Computed values

FeSeS in Pmn21, +2.4% biaxial strain in the (100) plane by PBE+rVV10L → E(ε) − E(0) 14.91 meV/atom, average in-plane stress (tensile positive) 6.489 GPa
rocksalt vanadium monohydride in Fm-3m by r2SCAN (remark: doubtful: the cell is unstable against strain in DFT) → elastic modulus C11 110.7 GPa, elastic modulus C12 262.8 GPa, elastic modulus C44 -110.8 GPa
KMgSb in P4/nmm, -4.5% equibiaxial strain in (110) by LDA → mean atomic volume 28.0 Å³/atom; vs observed: unstrained KMgSb (P4/nmm): volume = 31.65 Å³/atom (diffraction)
ordered Cd0.25Zn0.75S0.5Se0.5 in P3m1 by PET-OMAD-S (machine-learned potential) → mean atomic volume 22.1 Å³/atom
Cu3Au-type Nb3Si by PBEsol → crystallographic density D_x 7.815 g/cm3, mean NN distance 2.846 angstrom, cell length a 4.025 angstrom, mean bond length between the Nb site and its 12 nearest neighbours 2.846 angstrom; vs observed: a = 4.22 Å (diffraction); Nb3Si (Ti3P type, P42/n): density = 7.53 g/cm³
PtPdMg2 in C2/m by PBE → N(E) within ~0.2 eV of E_F 0.403 states/eV per atom, ⟨v_F⟩ 7.252 10⁵ m/s
InGaO3 in R-3, +2% (0001) biaxial strain, out-of-plane dimension fixed by PBE → mean NN distance 2.041 angstrom, distance from oxygen to the closest atom in its first coordination shell 2.011 angstrom, d_max from O to its first coordination shell 2.331 angstrom
ordered Ge2.5Si0.5N4 in I-4, -1.2% equibiaxial strain in (001) by PBEsol → mean atomic volume 10.9 Å³/atom
Y2InN3 in P-3m1 by PBEsol → B_0 172 GPa
ordered Mn2Ga0.5Al0.5B2 in C2/m by PBE → distance from gallium to the closest atom in its first coordination shell 2.333 angstrom, d_max from Ga to its first coordination shell 2.896 angstrom
ordered Sn0.5Si0.5O2 in Cmmm, +2.4% (010) biaxial strain, out-of-plane dimension fixed by LDA (VWN) → theoretical band gap 1.47 eV
HfTiCN in R3m, keeping the HfZrCN lattice by LDA → theoretical band gap 0.00 eV
AgGaSSe in P-6m2 by PBE+D3 → N(E) within ~0.2 eV of E_F 0.392 states/eV per atom
InGa2P3 in Cmc21, +2% strain applied along the [100] axis by GFN1-xTB (tight binding) → E(ε) − E(0) 2.778 meV/atom, axial stress under uniaxial loading (tensile positive) 1.889 GPa
thorium orthogermanate in I41/a by PBEsol → static dielectric constant ε_0 19.9
KEuPd5Ag5 in Cmm2 by PBEsol → magnetization M 0.56 μ_B/atom
Mg6ZnS7 in R-3m by r2SCAN+D3(BJ) → CBM effective mass 0.43 mₑ
TaSbSe5 in Pm, at a pressure of 1 GPa by PBE+D3(BJ) → d_max from Sb to its first coordination shell 2.649 angstrom, ΔV/V -12.03 %
Nb2VN3 in P-6m2, +2.4% equibiaxial strain in (0001) by optB88-vdW → theoretical band gap 0.00 eV
matlockite-type BaFCl in P4/nmm by HSE06 → theoretical E_g^dir 6.816 eV
ordered SnS0.5Se0.5 in Pmm2 by r2SCAN → mean atomic volume 26.6 Å³/atom
YSc2In2N5 in R3m, R3m order with 25% unlike pairs by PET-OMat-S (machine-learned potential) → E − E(R-3m order, 0% unlike pairs) 5.286 meV/atom
ordered Cd0.5Zn0.5S0.5Se0.5 in P3m1 by PBE → CBM effective mass 0.10 mₑ
Al2SiO5 in Pnnm, +4.5% uniaxial strain along [001] by r2SCAN+rVV10 (remark: doubtful) → harmonic average of the effective mass of holes over crystal directions 3.106 mₑ